Calculated properties

With r2SCAN+rVV10, we obtain for BaAg2Ge2 [No. 139] an electronic density of states near the Fermi level (within about 0.2 eV) of 0.351 states/eV per atom.
Calculations on TiTa2Ge2 [P4/mbm] with rMS-RPBEl yield an electronic density of states near the Fermi level (within about 0.2 eV) of 0.322 states/eV per atom.
Calculations on MoMnOsZn [F-43m] with GGA-PBEsol yield an electronic density of states near the Fermi level (within about 0.2 eV) of 0.719 states/eV per atom, a Fermi-surface average of v_F of 2.675 10⁵ m/s, a spin polarisation in the vicinity of the Fermi level of -70.66 % and a maximum atom-resolved spin moment of 1.030 μ_B.
Calculations on EuFe5 [P6/mmm] with PBEsol+SOC yield an electronic density of states near the Fermi level (within about 0.2 eV) of 2.233 states/eV per atom, a maximum atom-resolved spin moment of 6.153 μ_B and a largest orbital moment magnitude on any atom of 0.899 μ_B.
Calculations on HfTa3C3Si [No. 160] with r²SCAN yield an electronic density of states near the Fermi level (within about 0.2 eV) of 0.460 states/eV per atom.
With r²SCAN, we obtain for CaNiO2 [No. 123] (at 4 GPa) (remark: doubtful: the average over energy may be far from the value at the Fermi level itself, and can even change the other way) an electronic density of states near the Fermi level (within about 0.2 eV) of 0.460 states/eV per atom.
With HSE, we obtain for L12 AgCu3 [Pm-3m] (on the lattice of PdCu3) (remark: doubtful: the k-mesh, or the interpolation on it, may be too coarse) an electronic density of states near the Fermi level (within about 0.2 eV) of 0.287 states/eV per atom and a Fermi-surface average of v_F of 10.64 10⁵ m/s.
With GGA-PBEsol, we obtain for MoMn2Al5 [No. 139] (under uniaxial strain of -4.5% in the [100] direction) an electronic density of states near the Fermi level (within about 0.2 eV) of 0.549 states/eV per atom, a spin polarisation in the vicinity of the Fermi level of -1.16 %, a maximum atom-resolved spin moment of 2.062 μ_B, an elastic strain energy of 9.947 meV/atom and a tension-positive uniaxial stress of -4.959 GPa.
Calculations on Ti2SnS3Se3 [No. 156] (under uniaxial strain of -1.5% in the [1-100] direction) with rev-vdW-DF2 yield an electronic density of states near the Fermi level (within about 0.2 eV) of 0.202 states/eV per atom, an elastic strain energy of 1.824 meV/atom and a tension-positive uniaxial stress of -1.666 GPa.
With r2SCAN+SOC, we obtain for ScZr2As [Cmcm] an electronic density of states near the Fermi level (within about 0.2 eV) of 0.934 states/eV per atom.
With vdW-DF2, we obtain for gamma′-tetracobalt nitride (at 16 GPa) an electronic density of states near the Fermi level (within about 0.2 eV) of 1.430 states/eV per atom, a spin polarisation in the vicinity of the Fermi level of -76.85 % and a maximum atom-resolved spin moment of 1.879 μ_B. In experiments on Co4N (Pm-3m), the ordered moment is 1.75 μB (film, for Co, 17 K, polarised neutron reflectivity at 0.5 T).
With HSEsol, we obtain for Ag2NiCu2Al5 [Cm] an electronic density of states near the Fermi level (within about 0.2 eV) of 0.191 states/eV per atom.
With MS-PBEl, we obtain for Ru2Pt7 [No. 162] an electronic density of states near the Fermi level (within about 0.2 eV) of 1.401 states/eV per atom.
Calculations on ordered Ba0.5Sr0.5ZnSn [No. 164] (-2.4% (0001) biaxial strain) with rMS-RPBEl yield an electronic density of states near the Fermi level (within about 0.2 eV) of 0.311 states/eV per atom.
With GGA-PBEsol, we obtain for K2Al2O2TeS [Pmm2] an electronic density of states near the Fermi level (within about 0.2 eV) of 0.171 states/eV per atom.
Calculations on ScNi2 [Fd-3m] (+2% uniaxial strain along [001], other dimensions held) with r²SCAN yield an electronic density of states near the Fermi level (within about 0.2 eV) of 0.705 states/eV per atom, an elastic strain energy of 3.603 meV/atom and a tension-positive uniaxial stress of 4.177 GPa.